First-principles data

Within GW (G0W0@PBE), MgLi2O2 (P-3m1) is found to have a calculated minimum direct band gap of 7.730 eV.
NaNCO (R3m) ((11-20)-plane biaxial strain: +1%) was studied in DFT-r2SCAN, where its calculated minimum direct band gap equals 5.135 eV.
Within HSE06@PBE, wurtzite AlN (P63mc) is found to have a calculated minimum direct band gap of 5.548 eV. Experimentally, it has a band gap of 6.2 eV (2H, 300 K).
Cs2AgYBr6 (Fm-3m) was studied in HSE06@PBE, where its calculated minimum direct band gap equals 4.938 eV.
Within PW91+SOC, Al3P2Sb (I-4m2) is found to have a calculated minimum direct band gap of 1.034 eV.
ordered Ge0.5Si0.5C (R3m) ((0001)-plane biaxial strain: +0.8%) was studied in PBE0@PBE, where its calculated minimum direct band gap equals 3.576 eV.
rock salt strontia ((001)-plane biaxial strain: +0.75%) was studied in GW (G0W0@PBE), where its calculated minimum direct band gap equals 5.039 eV. Experiment gives unstrained SrO (NaCl structure, Fm-3m) a smallest direct gap of 5.79 eV (2 K, at X).
rock-salt NaBr (Fm-3m) (-1% biaxial strain in the (110) plane) was studied in GW (G0W0@PBE), where its calculated minimum direct band gap equals 6.622 eV. Experimentally, unstrained NaBr (Fm-3m) has a band gap of 7.1 eV.
NaTlO2 (R-3m) (-3% biaxial strain in the (0001) plane) was studied in DFT (LDA), where its calculated minimum direct band gap equals 0.754 eV.
orthorhombic silicon disulfide (Ibam) (ε_[100] = +3.6%, uniaxial) was studied in GW (G0W0@LDA), where its calculated minimum direct band gap equals 4.624 eV.
lithium iodide (LiI) (Fm-3m) (P = 1 GPa) was studied in GLLB-SC, where its calculated minimum direct band gap equals 7.312 eV. Experiment gives LiI (NaCl structure, Fm-3m) at ambient pressure a band gap of 6.1 eV.
Within DFT-PBE, antifluorite lithium selenide (Fm-3m) (P = 6 GPa) is found to have a calculated minimum direct band gap of 4.132 eV.
Within DFT-PBEsol, GaAl2NP2 (P3m1) (remark: doubtful: the gap is so narrow that the bands may be crossed or inverted) is found to have a calculated minimum direct band gap of 0.035 eV.
Within GW (G0W0@PBE), zinc blende boron phosphide (F-43m) (ε_[110] = -1.5%, uniaxial) is found to have a calculated minimum direct band gap of 4.078 eV. As measured, BP (F-43m) has a smallest direct gap of 4.25 eV (film, photo- and electroreflectance).
MgAgAs-type ScAuSn (P = 1 GPa) was studied in HSEsol, where its calculated minimum direct band gap equals 1.830 eV.
zinc blende aluminium phosphide (F-43m) (applied [110]–[001] shear of +2.4%) was studied in DFT-PBE, where its calculated minimum direct band gap equals 3.122 eV. Experimentally, unstrained AlP (F-43m) has a smallest direct gap of 3.6 eV (298 K, at zone centre).